Calculated properties

r2SCAN+rVV10+SOC gives trigonal NbW3S6Se2 in P3m1, no. 156 a density of states within about 0.4 eV of the Fermi level of 0.206 states/eV per atom.
MACE-MPA-0 (machine-learned potential) gives monoclinic MnZn11Ga in Cm, no. 8 a highest zone-centre vibration of the computed cell of 213.7 cm⁻¹.
r2SCAN meta-GGA predicts that vanadium on the Co site in Heusler TiCo2Al (1 out of 16) (remark: doubtful) has a lattice constant a of 5.830 Å, a mean distance from the doped site to its 8 nearest neighbours of 2.579 Å and a change in volume per atom of 1.589 %.
r2SCAN+D3(BJ) gives vanadium on the Sn site in trigonal HfZr2SnSe8 in P-3m1, no. 164 (1 out of 4) a substitution energy of -0.43 eV.
r2SCAN meta-GGA predicts that Pd2GeSi in P4mm has a density of states within about 0.4 eV of the Fermi level of 0.260 states/eV per atom.
r2SCAN meta-GGA gives a neutral F vacancy (site 4 of 6) in triclinic CsSnGaF6 in P1, no. 1 (calculated in a cell of 27 atoms) a net spin moment of the cell of 1 μB and a largest spin moment on one atom of 0.240 μB.
HSE06 hybrid DFT predicts that a (001) thin film of Rh4Pd (slab thickness ca. 14 Å, Miller indices {110} in the underlying cubic lattice, Pt substitution at the outermost Rh positions) has a calculated band gap of 0.00 eV.
HSE06 hybrid DFT predicts that a neutral Au-on-Hf antisite in tetragonal Hf4AuS8 in I-4m2, no. 119 (calculated in a cell of 26 atoms) has a density of states within about 0.4 eV of the Fermi level of 0.089 states/eV per atom.
GGA-PBEsol gives Se on the S site in Nb2SC MAX phase (1 out of 8) a density of states within about 0.4 eV of the Fermi level of 0.449 states/eV per atom.
HSEsol gives substitutional Ti in orthorhombic Li in Immm, no. 71 (1 out of 48) a density of states within about 0.4 eV of the Fermi level of 0.398 states/eV per atom, a spin polarisation near the Fermi level of 2.88 %, a net spin moment of the cell of 3.095 μB and a largest spin moment on one atom of 2.191 μB.
r2SCAN meta-GGA predicts that hexagonal ZrCo3B2 in P6/mmm, no. 191 has a lattice constant a of 4.824 Å and a lattice constant c of 3.021 Å. In the lab, it shows a = 4.863, c = 3.043 Å (diffraction).
r2SCAN meta-GGA gives a neutral O vacancy in monoclinic Fe3H4O2F8 in C2/m, no. 12 (34 atoms per supercell, pure elements as reference) (remark: not the ground state) a formation energy of 3.60 eV.
TM gives a 2D sheet of rhombohedral Sb2STe2 in R-3m, no. 166 (2-layer stack) an ionization potential of 4.78 eV.
r2SCAN+SOC predicts that tetragonal HfTaSi in P4/mbm, no. 127 has a formation energy of -0.70 eV per atom.
HSE06 hybrid DFT gives a neutral O interstitial in La2Au3AgSi4 in P-4m2 (30-atom cell, from the pure elements) (remark: doubtful: it includes the strain energy of another functional's geometry) a formation energy of -2.08 eV.
r2SCAN meta-GGA gives a neutral H interstitial in Sc4BiSb2 in I-42d (28-atom cell) a largest shift of a host atom of 0.164 Å.